| Formula | Space group | Case | Method | Remark | Result | experiment |
|---|---|---|---|---|---|---|
| CGa$_2$S | P3m1 | - | PET-OMAD-S (machine-learned potential) | - | formation energy -0.1 eV/atom | - |
| SnWO$_5$ (tin tungsten oxide) | Pm | - | DFT (PBE) | doubtful | mean electron effective mass 0.66 m_e | - |
| AlAsIn$_3$P$_3$ | Cm | - | DFT (PBEsol) | - | volume 25 Å³/atom | - |
| rock-salt ZrN | Fm-3m | - | PET-MAD-S 1.6 (machine-learned potential) | - | shear modulus (Hill average) 132.2 GPa; Young's modulus (Hill average) 327.6 GPa; elastic constant C11 477.9 GPa; elastic constant C12 75.13 GPa; elastic constant C44 99.06 GPa; Poisson's ratio (Hill average) 0.239 | shear modulus 160 GPa, Young's modulus 510 GPa (fcc), C11 471 GPa (rock salt), C12 88 GPa (rock salt), C44 138 GPa (rock salt), Poisson's ratio 0.25 |
| WS2 | - | sheet | rev-vdW-DF2 | - | ionization energy 5.9 eV | - |
| CdAlInTe$_4$ (cadmium aluminum indium telluride) | I$\bar{4}$ | - | HSE06@PBE | - | computed smallest direct gap 1.888 eV | - |
| Li2CoSe2 | P-4m2 | - | DFT (PBEsol) | not the ground state | volume 19 Å³/atom | - |
| WP | P-6m2 | - | DFT (PBE) | - | elastic Debye temperature 466.1 K | WP (Pnma): Debye temperature 472 K (single crystal, calorimetric, low-temperature specific heat) |